Formula & Space group & Theory & Mean atomic volume [Å^3/atom] & experimental value \\
\hline
RbK2Cu3Sb2 & #166 & GGA-PBEsol & 27.7 & - \\
La5KS8 & #82 & SevenNet-l3i5 (machine-learned potential) & 24.4 & - \\
SrCaFeH6 & F-43m & SCAN & 10.4 & - \\
CsZn4As3 & P4/mmm & r²SCAN & 23.3 & volume 23.08 Å³/atom (200 K, diffraction) \\
BaRhIrSi2 & #119 & SCAN+rVV10 & 20.0 & - \\
Pb4GeSTe4 & #107 & SevenNet-0 (machine-learned potential) & 33.0 & - \\
Sc4ZrHg & #123 & r²SCAN & 23.5 & - \\
La2NdAg & I4/mmm & PET-OMat-S (machine-learned potential) & 31.7 & - \\